Computed values

compound & space group & case & method & remark & result & measured \\
\hline
AlF3 & Pm-3m & +3% uniaxial strain along [001], other dimensions held & PW91 & - & calculated direct band gap 8.058 eV & unstrained AlF3 (R-3c): band gap = 11.0 eV (approximate value) \\
Ge5S2Se3 & C2/m & at 1 GPa & DFT (PBE) & - & average volume per atom 21 A^3/atom & - \\
Sr2Fe2OS2F2 & I4/mmm & -1% uniaxial strain along [100] & revTPSS & - & magnetization M 0.9 μB/atom & - \\
hexagonal RbI & P63/mmc & at 1 GPa, started as P63/mmc & GW (G0W0 from PBE) & - & calculated electronic band gap 5.9 eV & RbI (Fm-3m) at ambient pressure: optical gap = 5.7 eV (lowest absorption peak) \\
hedenbergite (CaFeSi2O6) & - & - & DFT (PBEsol) & - & magnetization M 0.4 μB/atom & - \\
C14 ZrMn2 & P63/mmc & - & DFT (PBEsol) & - & average volume per atom 14 A^3/atom & - \\
Mg2Sn3O5 & Imm2 & - & r2SCAN meta-GGA & doubtful: it includes the strain energy of another functional's geometry & ΔE_f -1.8 eV per atom & - \\
NaV2O4 & Fd-3m & - & r2SCAN meta-GGA & - & theoretical density 4.042 g/cm^3; mean nearest-neighbour (NN) spacing 2.006 Å; a-axis length 8.530 Å; mean distance between the sodium site and the 4 closest atoms 2.122 Å & - \\
BaSrIrO4 & I4mm & -2.4% biaxial strain in the (001) plane & DFT (PBEsol) & - & a-axis length 3.839 Å; lattice parameter c 13.06 Å; theoretical density 8.302 g/cm^3; mean nearest-neighbour (NN) spacing 2.144 Å; shortest Ba–neighbor distance in the first coordination shell 2.541 Å; longest Ba–neighbour distance in the first coordination sphere 2.843 Å & - \\
Na2PbClF6 & Fm-3m & - & PET-MAD-S 1.6 (machine-learned potential) & - & min. optical phonon freq. at Γ (imag. as negative) -125.6 cm-1 & - \\
monoclinic LiTl2Bi3Se6 & C2/m & +1.5% biaxial strain in the (010) plane, other dimensions held & DFT (PBE) & - & strain energy E_s 2.869 meV atom⁻¹; half-trace of the in-plane stress tensor (compression negative) 1.093 GPa & - \\
orthorhombic Ta3Al5 & Pmmm & +3% shear strain between [010] and [001] & DFT (PBEsol) & - & electronic DOS in a window of about ±0.2 eV centered on the Fermi energy 0.501 states/eV per atom; strain energy E_s 4.272 meV atom⁻¹; shear stress τ 2.841 GPa & - \\
monoclinic WO3 & P21/c & -2% biaxial strain in the (001) plane & DFT (PBEsol) & doubtful & conduction-band effective mass 0.41 m0 & unstrained WO3 (P21/c): electron mass = 0.9 m_e (298 K, approximate value) \\
orthorhombic MoVSi2 & Cmmm & - & PET-OMat-S (machine-learned potential) & without LO-TO splitting & highest Γ-point phonon frequency 404 cm-1 & - \\
hexagonal Co4GeSn & P-6m2 & - & r2SCAN meta-GGA & - & magnetization M 0.7 μB/atom & - \\
PbSrHfNbO6 & F-43m & -1% biaxial strain in the (001) plane & DFT (PBEsol) & - & calculated electronic band gap 0.0 eV & - \\
trigonal Cu4InGa3O8 & P-3m1 & +1.5% biaxial strain in the (0001) plane & DFT (PBE) & - & average volume per atom 12 A^3/atom & - \\
tetragonal Ti2Ru4RhAl3 & P4mm & -2.25% biaxial strain in the (110) plane, other dimensions held & DFT (PBEsol) & - & mean nearest-neighbour (NN) spacing 2.528 Å; shortest Rh–neighbor distance in the first coordination shell 2.565 Å; longest Rh–neighbour distance in the first coordination sphere 2.983 Å & - \\
monoclinic WMo3SeTe7 & Pm & - & MS2 & doubtful: it includes the strain energy of another functional's geometry & ΔE_f -0.3 eV per atom & - \\
CdZnBr4 & - & 2D sheet, on the lattice of CdZnCl4 & GLLB-SC & - & calculated direct band gap 5.276 eV & - \\
tetragonal MnFePtNi5 & P4/mmm & -1.5% biaxial strain in the (100) plane & DFT (PBEsol) & - & average volume per atom 11 A^3/atom & - \\
orthorhombic LiPdSi2 & Cmcm & - & rev-vdW-DF2 & - & calculated electronic band gap 0.0 eV & - \\
heazlewoodite-type Ni3Se2 & - & -0.5% biaxial strain in the (0001) plane & DFT (PBEsol) & - & min. optical phonon freq. at Γ (imag. as negative) 158.6 cm-1 & - \\
tetragonal BaPbHf2O6 & P4/mmm & - & SevenNet-l3i5 (machine-learned potential) & without LO-TO splitting & highest Γ-point phonon frequency 710 cm-1 & - \\